{"formula": "Fe2O3", "sg": "R-3c, #167", "case": "+2% [11-20] uniaxial strain", "xc": "DFT-PBE", "volume [Å³/atom]": 8.8, "experiment": "unstrained Fe2O3 (R-3c): volume 10.06 Å³/atom (diffraction)"}
{"formula": "1T-SnSe2", "sg": "P-3m1, #164", "case": "biaxial ε∥ = -1%, (0001) plane", "xc": "DFT (LDA)", "energy difference ΔE with respect to the unstrained lattice [meV/atom]": 1.841, "average in-plane stress (tensile positive) [GPa]": -1.223}